According to DFT (r2SCAN), K2MoO4 [C2/m] has an E_form of -2.28 eV/atom. Measurements on it find a formation enthalpy of -1498.7 kJ/mol (298 K).
According to DFT (r2SCAN), CeCo2Si2 [I4/mmm] has a volume per atom of 15.2 Å^3/atom. Experimentally, it has a volume of 15.34 Å³/atom (diffraction).
At the r2SCAN+rVV10 level, CaCd4Cl10 [R-3m] shows a self-trapping energy of the hole polaron of 0.49 eV, a depth of the hole polaron level of 1.92 eV and an activation energy for hole hopping of 0.09 eV.
According to DFT (r2SCAN), AlOF(100) surface [P21/c] has a surface energy γ of 0.74 J/m2.
At the DFT (r2SCAN) level, K4SiO4 [P42/nmc] shows a volume per atom of 16.7 Å^3/atom. In experiments on K4SiO4 (P21/c), the volume is 17.59 Å³/atom (diffraction).
At the DFT (r2SCAN) level, Pt5InP(111) surface [P4/mmm] shows a work function φ of 5.05 eV.
According to DFT (r2SCAN), ordered Mg0.75Zn0.25O [P4/mmm] has an E_form of -2.62 eV/atom.
According to DFT (r2SCAN), Be4WO7 [F-43m] has a volume per atom of 9.1 Å^3/atom.
At the hybrid DFT (HSE06) level, oldhamite (CaS) shows an E_form of -2.33 eV/atom. Measurements on CaS (Fm-3m) find a formation enthalpy of -482 kJ/mol (cubic).
At the HSE06+D3 level, LiPbOBr [P4/nmm] shows a magnetization M of 0.00 μ_B/atom.
At the DFT (r2SCAN) level, Ba2Mg(BO3)2 [R-3m] shows a volume per atom of 12.4 Å^3/atom. Measurements on it find a volume of 12.38 Å³/atom (diffraction).
At the DFT (r2SCAN) level, CaSi2B2O8 [P21/c] shows a calculated VBM–CBM gap of 6.55 eV.
At the DFT (r2SCAN) level, Cu5In2Al3O10 [P-1] shows a clamped-ion permittivity ε_∞ computed with the r2SCAN functional of 5.10.
According to the learned potential PET-MAD, at its own relaxed structure and not DFT's, Ba3Te2O9 [P-3m1] has an equilibrium volume predicted by a machine-learned interatomic potential of 15.31 Å^3/atom, a formation energy from a machine learning potential at its own optimized geometries of -2.058 eV/atom and an energy relative to competing phases from a machine-learning potential at its own optimized geometries of 89 meV per atom. Experiment gives Ba3Te2O9 (P63/mmc) a volume of 15.19 Å³/atom (diffraction).
At the DFT (r2SCAN) level, PbThV2O8 [I-4] shows a volume per atom of 13.3 Å^3/atom.
According to DFT (r2SCAN), K2Zn3S4 [P-4m2] has a volume per atom of 21.9 Å^3/atom.